- Ca$_{3}$SO$_{6}$ [Cmcm, No. 63], at 2 GPa: HSE06@PBE theoretical lowest direct band-gap energy E$_{dir}$ 3.604 eV
- Na3SbS4 [I-43m], +2% uniaxial strain along [111]: HSE06@PBE theoretical lowest direct band-gap energy E$_{dir}$ 2.966 eV
- BeY$_{3}$PS$_{4}$ [P$\bar{4}$3m, No. 215], -1.5% biaxial strain in the (001) plane: PW91 theoretical lowest direct band-gap energy E$_{dir}$ 1.621 eV
- ZrSiO$_{4}$ [Pmc2$_{1}$, No. 26]: HSEsol theoretical lowest direct band-gap energy E$_{dir}$ 6.440 eV
- rock-salt NaBr [Fm-3m]: HSE06@PBE theoretical lowest direct band-gap energy E$_{dir}$ 5.302 eV; vs expt.: band gap = 7.5 eV (NaCl structure)
- In$_{6}$Se$_{5}$S, nanosheet, +2% uniaxial strain along a shortest lattice vector: DFT-HSE06 theoretical lowest direct band-gap energy E$_{dir}$ 2.274 eV
- In$_{3}$Al$_{2}$GaSe$_{4}$Te$_{2}$, nanosheet, +3% uniaxial strain along a shortest lattice vector: DFT-PBEsol theoretical lowest direct band-gap energy E$_{dir}$ 1.610 eV
- MgZn3O4 [Amm2]: WC theoretical lowest direct band-gap energy E$_{dir}$ 1.207 eV; vs expt.: Mg0.25Zn0.75O (alloy, wurtzite, P63mc): band gap = 3.8 eV (film, 300 K, optical absorption)
- AlGa2N3 [Fmm2]: HSE06@PBE theoretical lowest direct band-gap energy E$_{dir}$ 2.945 eV; vs expt.: AlGa2N3 (alloy, P63mc): band gap = 4.09 eV (film, photoluminescence peak)
- antifluorite Rb$_{2}$Se: GW (G₀W₀@PBE) theoretical lowest direct band-gap energy E$_{dir}$ 3.618 eV
- Mg$_{2}$In$_{2}$O$_{5}$ [P6$_{3}$/mmc, No. 194], +2% biaxial strain in the (11-20) plane: PBE0@PBE theoretical lowest direct band-gap energy E$_{dir}$ 3.736 eV
- ordered Zr$_{0.25}$Hf$_{0.75}$O$_{2}$ [Immm, No. 71]: B3LYP theoretical lowest direct band-gap energy E$_{dir}$ 5.726 eV
- GeTiO$_{4}$ [Cmmm, No. 65], on the lattice of GeSiO4: PW91 theoretical lowest direct band-gap energy E$_{dir}$ 1.598 eV
- B$_{3}$AlN$_{4}$ [P3m1, No. 156]: GLLB-SC theoretical lowest direct band-gap energy E$_{dir}$ 7.171 eV
- MgGa$_{2}$GeN$_{4}$ [Pmm2, No. 25], +2% biaxial strain in the (001) plane, other dimensions held: HSE06@PBE theoretical lowest direct band-gap energy E$_{dir}$ 2.177 eV
- Pb2ZnS2Se [Cm]: DFT (LDA) theoretical lowest direct band-gap energy E$_{dir}$ 0.984 eV